Calculated properties

Within DFT-HSE06, BaAl2O4 (R-3m) is found to have a computed E_g^dir of 5.50 eV. Measurements on BaAl2O4 (P63) find a band gap of 5.8 eV (approximate). Within DFT-HSE06, CdBeSi2As4 (I-4) is found to have a computed E_g^dir of 1.83 eV. Ca2SrN2 (P-3m1) was studied in DFT-HSE06, where its computed E_g^dir equals 2.93 eV. Re2Ni2PbTeO14 (P3) was studied in r2SCAN+U+rVV10, where its computed E_g^dir equals 2.61 eV. Within DFT-HSE06, Sc2Cu2Sr2BaO5Te2 (I4/mmm) is found to have a computed E_g^dir of 2.75 eV and a computed band gap in the presence of spin-orbit coupling of 2.53 eV. Within DFT-HSE06, CuGaCl4 (P-43n) is found to have a computed E_g^dir of 4.05 eV, a D_calc of 2.17 g/cm³ and an E_hull (compound itself excluded from the hull) of -45 meV atom⁻¹. Within DFT-HSE06, Cu4TeS (C2221) is found to have a computed E_g^dir of 1.35 eV. scheelite HfGeO4 was studied in DFT-HSE06, where its computed E_g^dir equals 6.40 eV, its computed band gap in the presence of spin-orbit coupling equals 6.22 eV, its D_calc equals 8.46 g/cm³ and its E_hull (compound itself excluded from the hull) equals -17 meV atom⁻¹. Within DFT-HSE06, Mg6K3Cs4F19 (I4/mmm) is found to have a computed E_g^dir of 8.80 eV. GaCuAgBS4 (P2221) was studied in DFT-HSE06, where its computed E_g^dir equals 2.83 eV. Within DFT-HSE06, ZnSiO3 (Pnma) is found to have a computed E_g^dir of 5.17 eV. BeZn2S3 (Cmc21) was studied in DFT-HSE06, where its computed E_g^dir equals 4.07 eV. Within DFT-HSE06, SrHgTe2 (I4/mcm) is found to have a computed E_g^dir of 1.43 eV. NbSe2Br2 (C2/m) was studied in DFT-HSE06, where its computed E_g^dir equals 1.84 eV and its computed band gap in the presence of spin-orbit coupling equals 1.80 eV. Within DFT-HSE06, ZnMg3O4 (P4/mmm) is found to have a computed E_g^dir of 5.38 eV, a D_calc of 4.46 g/cm³ and an E_hull (compound itself excluded from the hull) of 32 meV atom⁻¹. Ba3In3Ge2TaO14 (P321) was studied in DFT-HSE06, where its computed E_g^dir equals 4.50 eV, its computed band gap in the presence of spin-orbit coupling equals 4.47 eV, its D_calc equals 5.88 g/cm³ and its E_hull (compound itself excluded from the hull) equals 21 meV atom⁻¹. Within DFT-HSE06, CuCdGaS3 (Cm) is found to have a computed E_g^dir of 1.42 eV. Within DFT-HSE06, BeLi2GeSe4 (Pmn21) is found to have a computed E_g^dir of 2.21 eV and a computed band gap in the presence of spin-orbit coupling of 2.00 eV. ZrBeCu2Te4 (P-42m) was studied in DFT-HSE06, where its computed E_g^dir equals 2.32 eV, its computed band gap in the presence of spin-orbit coupling equals 1.85 eV, its D_calc equals 5.60 g/cm³ and its E_hull (compound itself excluded from the hull) equals 72 meV atom⁻¹. Within DFT-HSE06, Ga5Gd3O12 (Ia-3d) is found to have a computed E_g^dir of 5.17 eV. Measurements on it find a band gap of 5.7 eV (garnet, 298 K). KFeO2 (P213) was studied in DFT-PBEsol, where its computed E_g^dir equals 1.70 eV. ScMg2SbO6 (R-3) was studied in DFT-HSE06, where its computed E_g^dir equals 5.85 eV and its computed band gap in the presence of spin-orbit coupling equals 5.75 eV. SiAsSe (Pnna) was studied in HSE06+D3, where its computed E_g^dir equals 2.80 eV, its computed band gap in the presence of spin-orbit coupling equals 2.59 eV, its D_calc equals 4.39 g/cm³ and its E_hull (compound itself excluded from the hull) equals -5 meV atom⁻¹. IrIn2O6 (P42/mnm) was studied in DFT-HSE06, where its computed E_g^dir equals 1.34 eV. Within DFT-HSE06, SnSr3I2 (C2/m) is found to have a computed E_g^dir of 0.90 eV and a computed band gap in the presence of spin-orbit coupling of 0.72 eV. OsSi2P4 (Cm) was studied in DFT-r2SCAN, where its computed E_g^dir equals 1.76 eV. GaSi4C4N (C2) was studied in DFT-r2SCAN, where its computed E_g^dir equals 1.92 eV. Within DFT-HSE06, ZnSmAsO (R-3m) (remark: 4f levels left out) is found to have a computed E_g^dir of 1.70 eV and a computed band gap in the presence of spin-orbit coupling of 1.45 eV. Measurements on ZnSmAsO (P4/nmm) find a band gap of 1.9 eV (optical). Within DFT-HSE06, Zn3Te2Se (I-4m2) is found to have a computed E_g^dir of 1.98 eV, a computed band gap in the presence of spin-orbit coupling of 1.70 eV, a D_calc of 5.44 g/cm³ and an E_hull (compound itself excluded from the hull) of 20 meV atom⁻¹. NaGaGeSe4 (I-4) was studied in DFT-HSE06, where its computed E_g^dir equals 2.91 eV and its computed band gap in the presence of spin-orbit coupling equals 2.84 eV. SnBaSi5N8 (Cm) was studied in DFT-HSE06, where its computed E_g^dir equals 4.81 eV, its computed band gap in the presence of spin-orbit coupling equals 4.60 eV, its D_calc equals 4.34 g/cm³ and its E_hull (compound itself excluded from the hull) equals 77 meV atom⁻¹. Within DFT-HSE06, Ba8La6H32Se (R-3) is found to have a computed E_g^dir of 3.40 eV and a computed band gap in the presence of spin-orbit coupling of 3.40 eV.